AgO2 in P42/mmc was studied in r²SCAN, where its formation energy per atom equals 0.07 eV atom⁻¹. PdPt2In2Ga in Cmmm was studied in r²SCAN+rVV10, where its formation energy per atom equals -0.52 eV atom⁻¹. 6R-CaGe2 in R-3m was studied in rev-vdW-DF2, where its formation energy per atom equals -0.54 eV atom⁻¹. Within r²SCAN, Lu₃Sc₃Ru₂ in C2, no. 5 is found to have a formation energy per atom of -0.34 eV atom⁻¹. CuCdCl3 in R-3c was studied in r²SCAN+rVV10, where its formation energy per atom equals -1.07 eV atom⁻¹. Within r²SCAN, Zr₂Ag₂Al in I4/mmm, no. 139 is found to have a formation energy per atom of -0.11 eV atom⁻¹. Within r²SCAN, L12 TiIr₃ in Pm3̄m, no. 221 is found to have a formation energy per atom of -0.78 eV atom⁻¹. Na₂ZnTiO₄ in P2/c, no. 13 was studied in r²SCAN, where its formation energy per atom equals -2.37 eV atom⁻¹. Within r²SCAN+rVV10, As2O3Te2Cl8 in P-3 is found to have a formation energy per atom of -0.94 eV atom⁻¹. Within HSE06+D3, BiTeI in P3m1, no. 156 is found to have a formation energy per atom of -0.37 eV atom⁻¹. Measurements on it find a formation enthalpy of -82.58 kJ/mol (298 K, EMF data of Aliev and Babanly 2008). Within r²SCAN, YCrB₄ in Cmmm, no. 65 is found to have a formation energy per atom of -0.70 eV atom⁻¹. Within r²SCAN, Y₂MgTlPb₂ in Immm, no. 71 (NSP calculation) is found to have a formation energy per atom of -0.49 eV atom⁻¹. Within r²SCAN+rVV10, LiHfSe₂ in R3̄m, no. 166 is found to have a formation energy per atom of -1.45 eV atom⁻¹. Y3Pd2Si3 in Cmcm was studied in r²SCAN+rVV10, where its formation energy per atom equals -1.02 eV atom⁻¹. Within PBE, ScRh₂Sn in Fm3̄m, no. 225 is found to have a formation energy per atom of -0.85 eV atom⁻¹. IrIn₃ in P4₂/mnm, no. 136 was studied in r²SCAN, where its formation energy per atom equals -0.27 eV atom⁻¹.